Computed values

Calculations on triclinic C12H4P2Se2 (P-1, No. 2) (at 2 GPa) with HSE06+D3 yield a calculated band gap of 1.1 eV.
With r²SCAN, we obtain for orthorhombic Cd3Be2S5 (Imm2, No. 44) (on the lattice of Cd3Be2Se5) a calculated band gap of 1.9 eV.
With PBEsol, we obtain for BaRuO3 (P63mc) a calculated band gap of 0.0 eV.
With HISS, we obtain for TaP (I41md) (+3% biaxial strain in the (100) plane, other dimensions held) a calculated band gap of 0.0 eV. As measured, unstrained TaP (I41md) has a band gap of 0 eV (metallic, no gap).
With HSE06, we obtain for InGaAl4P2As4 (C2/m) a calculated band gap of 0.0 eV.
Calculations on rhombohedral Pd2Ag3 (R-3m, No. 166) with PBEsol+DMFT yield a calculated band gap of 0.0 eV.
With PBEsol, we obtain for tetragonal Ga5Al2Sb7 (I-4m2, No. 119) (-2.4% uniaxial strain along [001]) a calculated band gap of 0.3 eV.
Calculations on orthorhombic ordered MgSe0.125Te0.875 (Pmm2, No. 25) with HSE06 yield a calculated band gap of 3.0 eV.
With DSH, we obtain for monoclinic C16H6Cl2N4 (P2_1/c, No. 14) (at 1.5 GPa) a calculated band gap of 3.0 eV.
With HSE06+D3, we obtain for orthorhombic CH2ClI (Pna2_1, No. 33) a calculated band gap of 4.8 eV.
With r²SCAN, we obtain for monoclinic Nb2Mo5 (C2/m, No. 12) (+3% biaxial strain in the (001) plane, other dimensions held) a calculated band gap of 0.0 eV.
Calculations on orthorhombic Ta2S5 (Cmmm, No. 65) with PBEsol yield a calculated band gap of 0.0 eV.
With MGGAC, we obtain for hexagonal PtZn2Ge (P6_3/mmc, No. 194) (-1.5% biaxial strain in the (0001) plane) a calculated band gap of 0.0 eV.
Calculations on In2SnSe (Amm2) with BEEF-vdW yield a calculated band gap of 0.0 eV.
With HSE06+D3(BJ), we obtain for monoclinic HfZr2PtSe8 (P2/m, No. 10) a calculated band gap of 1.0 eV.
With LDA+U, we obtain for tetragonal Fe3GeO4 (I-42m, No. 121) (at 6 GPa) (remark: not the ground state) a calculated band gap of 0.0 eV.